Within PBE+rVV10L, LuTaN$_{2}$F$_{2}$ (space group P-4m2, no. 115) is found to have a cell volume per atom of 12.0 Å³/atom. Within revPBE, Pt3Al (space group Pm-3m) (+1.6% biaxial strain in the (001) plane) is found to have a cell volume per atom of 15.4 Å³/atom. Within GGA-PBEsol, MoNi (space group P4/mmm, no. 123) (+0.8% (001) biaxial strain) is found to have a cell volume per atom of 12.8 Å³/atom. Y2HfGeO7 (space group Cm) was studied in GGA-PBE, where its cell volume per atom equals 12.8 Å³/atom. Ga$_{2}$AlP$_{3}$ (space group I-4m2, no. 119) (-1.6% (001) biaxial strain) was studied in GFN1-xTB (tight binding), where its cell volume per atom equals 21.7 Å³/atom. ScAlN$_{2}$ (space group P-4m2, no. 115) was studied in GGA-PBE, where its cell volume per atom equals 12.6 Å³/atom. TaTiO$_{4}$ (space group Cmmm, no. 65) (+1.5% (100) biaxial strain) was studied in GGA-PBE, where its cell volume per atom equals 11.7 Å³/atom. Within r²SCAN, In$_{3}$AlN$_{4}$ (space group Pc, no. 7) is found to have a cell volume per atom of 14.1 Å³/atom. Within r²SCAN, Cu$_{3}$NbS$_{2}$O$_{2}$ (space group Cmm2, no. 35) is found to have a cell volume per atom of 18.9 Å³/atom. ZrNb5N6 (space group C2/m) was studied in PET-OMat-S (machine-learned potential), where its cell volume per atom equals 11.2 Å³/atom. Hf3SnO8 (space group Cmmm) was studied in GGA-PBEsol, where its cell volume per atom equals 10.7 Å³/atom. Within GGA-PBEsol, GeSiO4 (space group P21) (-1.5% biaxial strain in the (001) plane) is found to have a cell volume per atom of 14.3 Å³/atom. Within GFN1-xTB (tight binding), Pb$_{3}$Se$_{2}$Te (space group P-3m1, no. 164) (-1.5% (0001) biaxial strain) is found to have a cell volume per atom of 27.1 Å³/atom. SnSi$_{2}$ (space group I4/mmm, no. 139) was studied in PET-OMAD-S (machine-learned potential), where its cell volume per atom equals 18.8 Å³/atom. Within PET-MAD-S 1.6 (machine-learned potential), AgNaCl2 (space group R-3m) is found to have a cell volume per atom of 21.9 Å³/atom. Within r²SCAN, zinc-blende CuF is found to have a cell volume per atom of 13.7 Å³/atom. Within MACE-MPA-0 (machine-learned potential), CdHgPCl (space group P3m1, no. 156) is found to have a cell volume per atom of 29.3 Å³/atom. Within GGA-PBE, fluorite CdF$_{2}$ is found to have a cell volume per atom of 13.8 Å³/atom. Experimentally, it has a volume of 13.03 Å³/atom (diffraction). HgZnSSe (space group P3m1, no. 156) was studied in SevenNet-0 (machine-learned potential), where its cell volume per atom equals 25.2 Å³/atom. Within r²SCAN, Ta$_{2}$Mo$_{2}$GeSi$_{7}$ (space group P4mm, no. 99) is found to have a cell volume per atom of 14.1 Å³/atom. B2 MgAg (uniaxial [110] strain of -1.5%) was studied in GGA-PBE, where its cell volume per atom equals 18.4 Å³/atom. In experiments on unstrained MgAg (Pm-3m), the volume is 18.00 Å³/atom (diffraction). Within MACE-MPA-0 (machine-learned potential), TiTa$_{8}$AlC$_{6}$ (space group P-6m2, no. 187) (-1.2% (0001) biaxial strain) is found to have a cell volume per atom of 12.7 Å³/atom. Within PBE+D3, Mg4CaO5 (space group Immm) is found to have a cell volume per atom of 10.3 Å³/atom. Within revPBE, α-MoSi$_{2}$ (space group I4/mmm, no. 139) is found to have a cell volume per atom of 13.7 Å³/atom. As measured, MoSi2 (I4/mmm) has a volume of 13.42 Å³/atom (diffraction).